Crystal, Symmetry, System, Theory, Remark, Result, measured
beryllium silicate (Be2SiO4), "Cc, No. 9", -, HSE, -, formation energy from the elements -2.83 eV atom⁻¹, "Be2SiO4 (phenacite, R-3): formation enthalpy = -2149.3 kJ/mol (298 K)"
CsNb2O5, "Pnma, No. 62", -, r²SCAN, -, bulk modulus B_0 67 GPa, -
LiTiTa3N5, "C2, No. 5", (152) surface, r²SCAN, -, specific surface energy 2.32 J/m2, -
Mg3ZnSc8Se16, "P-4m2, No. 115", -, an optimally tuned hybrid (PBE-based), -, tuned short-range Hartree–Fock exchange fraction 34.6 %; Wannier function spread (tuning orbital) 2.46 Å², -
NbReSi, "P-62m, No. 189", -, r²SCAN, -, bulk modulus B_0 262 GPa, -
NiPtSi3, P-3m1, (0001) surface, r²SCAN, "on (0001), next to Si", r2SCAN dissociative adsorption energy of H2S (adjacent fragments) -1.87 eV, -
orthorhombic zinc germanium nitride, -, (100) surface, r²SCAN, -, E_vac − E_VBM 5.61 eV, -
Mg5Te4Se, R3m, -, HSE06+D3, -, computed energy gap 1.61 eV, -
Ag8Cu8Al15SbS32, "P-4, No. 81", -, r2SCANh, -, cell volume per atom 20.0 Å³/atom, -
Be2AsBr, "I-42d, No. 122", (211) surface, r2SCAN+rVV10, -, specific surface energy 0.69 J/m2, -
AlAsO4, Cmmm, -, G0W0 from r2SCAN (with r2SCAN's spin-orbit coupling added), -, "computed direct bandgap E_g,dir (G0W0 with SOC) 4.56 eV; computed G0W0+SOC direct–fundamental gap difference 0.00 eV", -
RbBa4Nb13O22, "I4mm, No. 107", -, r²SCAN, -, ρ 6.67 g/cm3; energy relative to competing phases 28 meV per atom; density of states at the Fermi energy 0.19 per eV per atom, -
ZnMo2O7, "P21/c, No. 14", -, r²SCAN, -, shear modulus 16 GPa; E 39 GPa, -
Ta6Ga2Ge9As, "C2, No. 5", (100) surface, r²SCAN, -, specific surface energy 1.74 J/m2, -
ZnAs2O4, P42/mbc, -, r²SCAN, -, shear modulus 25 GPa; E 65 GPa, -
barium fluorochloride (BaClF), "Pnma, No. 62", -, HSE, -, computed minimum vertical gap between the valence and conduction bands 7.18 eV, -
Mg3BeGa5, "P-62m, No. 189", -, r²SCAN, -, net magnetic moment μ 0.00 μB per atom, -
Ca3PN, Pnma, -, a search for surface states (r2SCAN), may differ on a face or cut of like energy, computed total extent of surface states into the band gap 0.83 eV; computed extent of occupied surface states into the band gap 0.00 eV; computed in-gap extent of unoccupied surface states below the bulk CBM 0.83 eV, -
CoPt, Pmma, -, r²SCAN, -, cell volume per atom 13.4 Å³/atom, CoPt (P4/mmm): volume = 13.34 Å³/atom (diffraction)
KAlAs4, "Pnma, No. 62", -, HSE, -, cell volume per atom 26.0 Å³/atom, -
TaCoSi, "F-43m, No. 216", -, r²SCAN, -, net magnetic moment μ 0.00 μB per atom, -
HgAuTeI, Pmma, -, HSE06+D3, -, cell volume per atom 31.3 Å³/atom, -
Tl(IO3)(SeO4), "P21, No. 4", -, r2SCAN+rVV10, -, shear modulus 11 GPa; E 30 GPa, -
NaGa2AlAs2Te2, "P-4m2, No. 115", -, r2SCAN+rVV10, -, formation energy from the elements -0.56 eV atom⁻¹, -